Simulation summary

Crystal, Space group, Case, Functional, Remark, Result, lab value
AuAlNCl, #160, -, PBE, doubtful: it includes the strain energy of another functional's geometry, heat of formation 0.22 eV atom⁻¹, -
lonsdaleite Ge, -, -1.2% biaxial strain in the (0001) plane, PBE, -, E(ε) − E(0) 3.179 meV per atom; ⟨σ_∥⟩ (tension positive) -1.864 GPa, -
GeBi2Te4, -, freestanding sheet, r2SCAN, -, electron affinity 4.14 eV, -
ZrNiSn, #216, on the lattice of ZrPtSn, PBEsol, -, computed minimum direct band gap 0.889 eV, "unstrained ZrNiSn (half-Heusler, F-43m): smallest direct gap 1.0 eV (single crystal, optical reflectivity with Kramers-Kronig analysis)"